Computed values

Q: What does optB88-vdW give for MgHg2CoO4 (space group Cm)?
A: The computed energy band gap is 0.00 eV.

Q: What does PBE+D3+SOC give for trigonal selenium (+2% uniaxial strain along [11-20]) (remark: doubtful: it relaxed to a cell whose proportions differ from the given one's by over 8%)?
A: The computed energy band gap is 0.30 eV.
Measurements on unstrained Se (hexagonal selenium, P3121) find a band gap of 1.8 eV (quoted experimental value).

Task: estimate the DFT-PBE result for Fe5B2Si (space group I4/mcm) (-1.6% biaxial strain in the (001) plane).
Answer: computed energy band gap 0.00 eV
In the lab, unstrained Fe5B2Si (I4/mcm) shows a band gap of 0 eV (metallic, no gap).

Task: estimate the HSE06@PBE result for Suzuki phase Li6MgF8.
Answer: computed energy band gap 10.73 eV

Q: What does DFT-PBE give for VAg3 (space group Pm-3m) (-0.5% uniaxial strain along [111])?
A: The computed energy band gap is 0.00 eV.

Q: What does HSE06@PBE give for hexagonal La2O3 (space group P-3m1) (+0.75% biaxial strain in the (10-10) plane)?
A: The computed energy band gap is 5.71 eV.
In experiments on unstrained La2O3 (P-3m1), the band gap is 5.5 eV.

Task: estimate the PW91 result for a two-dimensional crystal of SnCrTe3.
Answer: computed energy band gap 0.24 eV

Q: What does DFT-PBE give for Ge3SiO8 (space group Cmmm)?
A: The computed energy band gap is 1.87 eV.

Task: estimate the DFT (LDA) result for CoNiSi2 (space group Pmn21) (+2% biaxial strain in the (001) plane).
Answer: computed energy band gap 0.00 eV

Task: estimate the PBE0 result for FePdAs2Se2 (space group P21).
Answer: computed energy band gap 1.65 eV

Q: What does DFT-PBE give for CeMo2CSi2 (space group P4/mmm) (+1.5% biaxial strain in the (110) plane)?
A: The computed energy band gap is 0.00 eV.
As measured, unstrained CeMo2CSi2 (P4/mmm) has a band gap of 0 eV (a metal, no gap).

Task: estimate the HSE06@PBE result for Zn2SnSiO6 (space group R3) (+2.4% biaxial strain in the (0001) plane, other dimensions held).
Answer: computed energy band gap 3.72 eV

Q: What does GW (G₀W₀@PBE) give for ZrS2 (space group Fd-3m)?
A: The computed energy band gap is 1.07 eV.
Measurements on ZrS2 (phase not stated) find a band gap of 1.7 eV (bulk).

Q: What does DFT-PBEsol give for MgZn3O4 (space group Cm) (+1.5% biaxial strain in the (001) plane)?
A: The computed energy band gap is 1.12 eV.
Experimentally, MgZn3O4 (alloy, P63mc) has a band gap of 3.83 eV (film, optical absorption).

Q: What does GW (G₀W₀@LDA) give for GaAl2PAs2 (space group P3m1)?
A: The computed energy band gap is 1.54 eV.

Q: What does PBE+D3(BJ) give for WSeTe (space group R3m)?
A: The computed energy band gap is 0.72 eV.

Task: estimate the B3LYP result for cesium antimonide (space group Fm-3m) (at 2 GPa).
Answer: computed energy band gap 2.29 eV
In the lab, Cs3Sb (cubic, approximately NaTl type) shows a band gap of 1.6 eV (p-type).

Q: What does WC give for FeCo2Ni (space group P2/m)?
A: The computed energy band gap is 0.00 eV.

Task: estimate the DFT-HSE06 result for chalcopyrite CdGeAs2 (space group I-42d) (+1.5% biaxial strain in the (001) plane, other dimensions held).
Answer: computed energy band gap 0.00 eV
When unstrained CdGeAs2 (chalcopyrite, I-42d) is measured, the band gap is 0.53 eV (298 K).

Task: estimate the DFT-r2SCAN result for Hf3Au4 (space group R-3).
Answer: computed energy band gap 0.00 eV

Task: estimate the DFT (LDA) result for In3GaTe2Se2 (space group P3m1) (+1% biaxial strain in the (0001) plane).
Answer: computed energy band gap 0.00 eV

Q: What does GW (G₀W₀@PBE) give for MgZnSSe (space group P3m1) (+3% biaxial strain in the (0001) plane)?
A: The computed energy band gap is 2.66 eV.

Task: estimate the GW (G₀W₀@PBE) result for GaAlO3 (space group R32).
Answer: computed energy band gap 6.33 eV
As measured, GaAlO3 (alloy, R-3c) has a band gap of 6.45 eV (film, XPS energy-loss onset).

Q: What does DFT-PBEsol give for ScGaN2 (space group R-3m) (on the lattice of ScInN2)?
A: The computed energy band gap is 1.40 eV.

Task: estimate the HSE06@PBE result for Na2SrSnO4 (space group P-6m2).
Answer: computed energy band gap 1.70 eV

Q: What does DFT-HSE06 give for WSeO6 (space group Fm-3m)?
A: The computed energy band gap is 2.20 eV.

Q: What does HSE06@PBE give for Cd4SeTe3 (space group P3m1)?
A: The computed energy band gap is 1.02 eV.

Task: estimate the DFT-HSE06 result for PbGa2Te4 (space group I-4m2).
Answer: computed energy band gap 0.00 eV

Task: estimate the DFT-PBEsol result for Ti2NbVS8 (space group Pmmm).
Answer: computed energy band gap 0.00 eV

Q: What does DFT-PBEsol give for Ti5MoIr6 (space group Pm) (+0.75% biaxial strain in the (010) plane)?
A: The computed energy band gap is 0.00 eV.

Task: estimate the DFT (LDA) result for InAgSi2O6 (space group I-42m) (at 12 GPa).
Answer: computed energy band gap 0.28 eV

Q: What does LAK give for In5P4As (space group R3m) (+6.75% shear strain between [0001] and [1-100])?
A: The computed energy band gap is 0.84 eV.